Calculated properties

## Ru₀.₇₅Co₀.₂₅ in P6₃/mmc, No. 194, random solid solution
r2SCAN results
volume: 12.9 Å3/atom

## Sc₂Te₁.₅S₁.₅ in Fddd, No. 70, random solid solution
r2SCAN+rVV10 results
volume: 25.2 Å3/atom

## Ba1 Ni1 in R-3m, No. 166
r2SCAN+rVV10 results
volume: 31.9 Å3/atom

## zincblende magnesium sulphide
r2SCAN results
volume: 22.7 Å3/atom
experiment: MgS (Fm-3m): volume 17.61 Å³/atom (diffraction)

## Ca₀.₅Sc₀.₅Cu₂Si₂ in I4/mmm, No. 139, random solid solution
r2SCAN results
volume: 15.2 Å3/atom

## Ca₀.₂₄₆Sr₀.₇₅₄O in Fm-3m, No. 225, random solid solution
r2SCAN results
volume: 16.4 Å3/atom

## MgV0.5Cr1.5O4 in Fd-3m, random alloy
r2SCAN+U results
volume: 10.5 Å3/atom

## ZnTe in R-3m
r2SCAN+rVV10 results
volume: 27.9 Å3/atom
experiment: ZnTe (F-43m): volume 28.22 Å³/atom (diffraction)